Simulation summary

Compound & Space group & Method & Result & lab value \\
\hline
Ba2PaBr8 & C2/m & r2SCAN+rVV10 & density of states effective mass for electrons 5.2 m_e; CB effective density of states at 300 K 3e+20 per cm³; energy separation to the next conduction band of the same spin 0.10 eV; energy separation to the opposite-spin conduction band minimum 0.56 eV; density-of-states mass md* for holes 17 m_e; effective density of states in the valence band at 300 K 1.8e+21 per cm³ & - \\
barium manganese iron hydride BaMn2FeH8 & #147 & HSE & theoretical VBM–CBM gap 2.94 eV & - \\
intermetallic ScPd8Cu2 & #12 & r²SCAN & Sc 3d partial density of states at the Fermi level per eV per Sc atom 0.17; Pd 4d partial density of states at the Fermi level per eV per Pd atom 0.65; Cu 3d partial density of states at the Fermi level per eV per Cu atom 0.19 & - \\
intermetallic La2IrCu & #11 & r²SCAN & plasma energy 3.88 eV; root-mean-square Fermi velocity 4.37 ×10⁵ m/s; electrical resistivity times electron MFP 15.5 ×10⁻¹⁶ Ω m²; minimum plasma frequency 3.31 eV; maximum plasma frequency 4.43 eV; resistivity × MFP along the best axis 12.1 ×10⁻¹⁶ Ω m² & - \\
potassium iodide KI & #221 & HSE & theoretical direct gap Eg^dir 4.83 eV; theoretical electronic band gap Eg with SOC included 4.35 eV; theoretical direct band gap with SOC 4.48 eV & KI (Fm-3m): optical gap 5.8 eV (lowest absorption peak); KI (rocksalt, Fm-3m): band gap 6.2 eV \\
intermetallic LaMgIr2Ga2 & #164 & r²SCAN & hyperbolic bandwidth 0.00 eV; interband ε2 averaged over 800–2500 nm 34 & - \\
titanium aluminum tin carbide Ti4AlSnC2 & #187 & r²SCAN & density of states at the Fermi level with spin-orbit coupling 0.36 per eV per atom & - \\
Mn6O5F7 & C2 & r2SCAN+U & stiffness matrix element C44 31.7 GPa; stiffness matrix element C55 82.9 GPa; stiffness matrix element C66 32.4 GPa; stiffness matrix element C15 -9.9 GPa; stiffness matrix element C25 26.5 GPa; stiffness matrix element C35 -16.1 GPa & - \\
intermetallic BaLa3Ag4 & #123 & r²SCAN & bulk modulus B 46 GPa & - \\
intermetallic Sc3Ni3Ga & #63 & r²SCAN & electronic DOS at the Fermi energy 0.64 per eV per atom & - \\
C14H13NO & Pc & r2SCAN+rVV10 & zz component of the O electric-field-gradient tensor in its principal axis system 14.2 ×10²¹ V/m²; EFG asymmetry parameter η at the O site 0.70; magnitude of the O quadrupole coupling constant 8.79 MHz; highest nuclear quadrupole resonance frequency of oxygen 2.45 MHz; zz component of the N electric-field-gradient tensor in its principal axis system -7.57 ×10²¹ V/m²; EFG asymmetry parameter η at the N site 0.29 & - \\
silver scandium indium oxide Ag2ScInO4 & #164 & r²SCAN & zz component of the Ag electric-field-gradient tensor in its principal axis system -19.4 ×10²¹ V/m²; EFG asymmetry parameter η at the Ag site 0.00; zz component of the Sc electric-field-gradient tensor in its principal axis system 4.16 ×10²¹ V/m²; EFG asymmetry parameter η at the Sc site 0.00; magnitude of the Sc quadrupole coupling constant 22.1 MHz; highest nuclear quadrupole resonance frequency of scandium 4.75 MHz & - \\
CaLaPtGe2 & C2/m & r²SCAN & density of states at the Fermi level with spin-orbit coupling 0.43 per eV per atom & - \\
Bi2FeF8 & C2/m & r2SCAN+U+rVV10 & average Bi Bader charge 2.29 e; average Fe Bader charge 1.64 e; average F Bader charge -0.78 e & - \\
C8H6FNO & #4 & r2SCAN+rVV10 & density of states effective mass for electrons 4.9 m_e; CB effective density of states at 300 K 2.7e+20 per cm³; energy separation to the next conduction band 0.03 eV; hole mass 3.0 m_e; density-of-states mass md* for holes 5.4 m_e; effective density of states in the valence band at 300 K 3.1e+20 per cm³ & - \\
yttrium gallium sulfide Y4Ga2S & #12 & r²SCAN & maximum ρλ over the transport axes 91.6 ×10⁻¹⁶ Ω m² & - \\
thallium silver neptunium chloride TlAgNpCl6 & #163 & r2SCAN+rVV10 shifted to the HSE06 gap & long-wavelength refractive index 1.87; ion-clamped dielectric constant 3.50; refractive index n (λ = 589 nm) 1.94; long-wavelength Δn 0.006; birefringence Δn at 589 nm 0.015; E_onset (direct absorption, α = 1/μm) 2.65 eV & - \\
manganese platinum oxide MnPt3O8 & #166 & r2SCAN+rVV10 & stiffness matrix element C11 359 GPa; stiffness matrix element C12 100 GPa; stiffness matrix element C13 33.6 GPa; stiffness matrix element C33 57.0 GPa; stiffness matrix element C44 16.8 GPa; stiffness matrix element C14 3.3 GPa & - \\
ordered Cd0.8Zn0.2O & #160 & GW (G0W0@HSE06) & QP renormalization factor Z_VBM 0.74; quasiparticle residue at the bottom of the conduction band 0.81 & - \\
C34H20 & #5 & r2SCAN+rVV10 & mh* (3° from c) 2.2 m_e; effective hole mass along a direction tilted 3° from the normal to the b–c plane 2.9 m_e; mh* along b 26 m_e & - \\
ordered W0.75Mo0.25 & #10 & r²SCAN & mean Bader basin volume V_Bader of W 16.2 Å^3; mean Bader basin volume V_Bader of Mo 14.8 Å^3 & - \\
trirutile-type MoLi2F6 & #136 & r2SCAN+U & average Li Bader charge 0.92 e; average Mo Bader charge 2.64 e; average F Bader charge -0.75 e & - \\
intermetallic Fe5Al & #12 & r²SCAN & bulk modulus B 161 GPa & - \\
ordered Cs0.4Na0.6Cl & #71 & r2SCAN+rVV10 & atomic volume 30.4 Å³/atom & - \\